First-principles data

* YZrAs in I4/mmm: PET-OMAD-S (machine-learned potential) formation energy per atom -1.09 eV per atom
* MgBePb$_{2}$P$_{4}$ in I$\bar{4}$: DFT-LDA formation energy per atom -0.06 eV per atom
* Hf2TiTaS2Te5Se in Pm: HSE06+D3(BJ) (remark: doubtful: it includes the strain energy of another functional's geometry) formation energy per atom -1.02 eV per atom
* Li6TaNbO8 in Pm: hybrid DFT (HSE06) formation energy per atom -2.57 eV per atom
* Sc3Ru2Al in P4/mmm: OFR2 (remark: doubtful: it includes the strain energy of another functional's geometry) formation energy per atom -0.58 eV per atom
* CoNiCuAl$_{3}$ in P4mm: DFT (r2SCAN) (remark: doubtful: it includes the strain energy of another functional's geometry) formation energy per atom -0.52 eV per atom
* Ti$_{2}$VSi$_{2}$ in P4/mbm: DFT-LDA (remark: doubtful: it includes the strain energy of another functional's geometry) formation energy per atom -0.76 eV per atom
* BaSr$_{2}$S$_{3}$ in C2/c: hybrid DFT (HSE06) formation energy per atom -2.31 eV per atom
* VNiGa$_{2}$ in P4/mmm: hybrid DFT (HSE06) (remark: doubtful: it includes the strain energy of another functional's geometry) formation energy per atom -0.39 eV per atom
* Sr$_{6}$Te$_{5}$Se in C2/m: hybrid DFT (HSE06) formation energy per atom -1.99 eV per atom
* Ba$_{2}$SrZr$_{2}$PbO$_{9}$ in P$\bar{3}$m1: DFT (r2SCAN) formation energy per atom -3.07 eV per atom
* BaBePH in P3m1: r²SCAN+D4 formation energy per atom -0.83 eV per atom
* SnHgSe$_{2}$ in R3m: rVV10 formation energy per atom -0.15 eV per atom
* CeScSb in I4/mmm: MACE-MPA-0 (machine-learned potential) formation energy per atom -0.75 eV per atom
* Ti$_{2}$Fe$_{3}$Pt$_{4}$ in C2/m: BEEF-vdW (remark: doubtful: it includes the strain energy of another functional's geometry) formation energy per atom -0.49 eV per atom
* ordered Sn$_{0.25}$Si$_{0.75}$O$_{2}$ in P$\bar{4}$m2: DFT (PBEsol) formation energy per atom -2.44 eV per atom
* YAgSe$_{2}$ in P2$_{1}$2$_{1}$2$_{1}$: DFT (PBEsol) formation energy per atom -1.21 eV per atom
* Ca$_{2}$HfO$_{4}$ in Pbam: DFT (PBEsol) formation energy per atom -3.31 eV per atom
* YGe$_{2}$NbO$_{6}$ in Amm2: DFT-LDA (remark: doubtful: it includes the strain energy of another functional's geometry) formation energy per atom -2.51 eV per atom
* PtCu3 in I4/mmm: DFT-LDA (remark: doubtful: it includes the strain energy of another functional's geometry) formation energy per atom -0.10 eV per atom; vs experiment: PtCu3 (Pm-3m): formation enthalpy -43.19 kJ/mol (powder, direct synthesis calorimetry)
* K2Cu3Ge5O14 in P-1: MS0 (remark: doubtful: it includes the strain energy of another functional's geometry) formation energy per atom -1.63 eV per atom
* Hf2TiSe6 in P-31m, sheet, 1 layer: r²SCAN+rVV10 (remark: doubtful: it includes the strain energy of another functional's geometry) formation energy per atom -1.38 eV per atom
* MnHgTe$_{2}$ in R$\bar{3}$m: hybrid DFT (HSE06) (remark: doubtful: it includes the strain energy of another functional's geometry) formation energy per atom -0.20 eV per atom
* Sc2S3 in Fddd: DFT (r2SCAN) formation energy per atom -2.24 eV per atom; vs experiment: formation enthalpy -1171.5 kJ/mol, or -2.4284 eV/atom (298 K)
* SrNiSi in P2$_{1}$3: SevenNet-0 (machine-learned potential) formation energy per atom -0.51 eV per atom
* Pt$_{3}$CuAl$_{6}$ in P3m1: hybrid DFT (HSE06) (remark: doubtful: it includes the strain energy of another functional's geometry) formation energy per atom -0.94 eV per atom
* V$_{2}$RhPt$_{3}$ in Pmm2: r²SCAN+SOC formation energy per atom -0.53 eV per atom
* Zr$_{4}$AsSe$_{3}$S$_{2}$ in C2/m: r²SCAN+D3(BJ)-ATM (remark: doubtful: it includes the strain energy of another functional's geometry) formation energy per atom -1.62 eV per atom
* PdNiSn$_{2}$ in P$\bar{3}$m1: DFT-LDA (remark: doubtful: it includes the strain energy of another functional's geometry) formation energy per atom -0.43 eV per atom
* ordered SrTe$_{0.25}$S$_{0.75}$ in Pm$\bar{3}$m: DFT (PBEsol) formation energy per atom -1.99 eV per atom
* RaIrPtSe$_{4}$O$_{2}$ in C2: mBEEF (remark: doubtful: it includes the strain energy of another functional's geometry) formation energy per atom -0.71 eV per atom
* K$_{2}$SiH$_{6}$ in P$\bar{3}$m1: PBEsol+D3(BJ) (remark: doubtful: it includes the strain energy of another functional's geometry) formation energy per atom -0.24 eV per atom